Compound	Space group	Theory	Volume [Å³/atom]	observed
GeSiSn<sub>2</sub>	Cm	revPBE	24.1	-
As<sub>2</sub>CoNi	P-3m1	SevenNet-l3i5 (machine-learned potential)	14.1	-
GeO<sub>4</sub>Si	Cmmm	r2SCAN+D3(BJ)	8.5	-
GaLu<sub>3</sub>O<sub>6</sub>	R-3	PBEsol	12.7	-
Pb5S4Se	Immm	PBE	27.7	-
GeSi<sub>3</sub>	C2/m	LDA	20.3	-
bromargyrite (AgBr)	-	vdW-DF-cx	23.7	volume 24.07 Å³/atom (diffraction)
K2PdF4	I4/mmm	revPBE	18.9	-
CuTi	P-6m2	PBEsol	13.8	CuTi (P4/mmm): volume 14.08 Å³/atom (diffraction)
Pb<sub>4</sub>S<sub>3</sub>Te	Pm-3m	PBEsol	27.8	-
Mg<sub>5</sub>O<sub>6</sub>Zn	Cmmm	rigid-ion Morse (force field)	9.4	-
AlP	C2/m	LAK	21.4	-
Ge<sub>3</sub>Si<sub>2</sub>	Cm	LDA	21.2	-
GeSi<sub>4</sub>Sn<sub>5</sub>	R3m	PET-OMat-S (machine-learned potential)	28.2	-
Br<sub>3</sub>CsSn	R-3m	SevenNet-0 (machine-learned potential)	41.0	-
SrPd2Ge2	Fmmm	PBEsol	19.4	-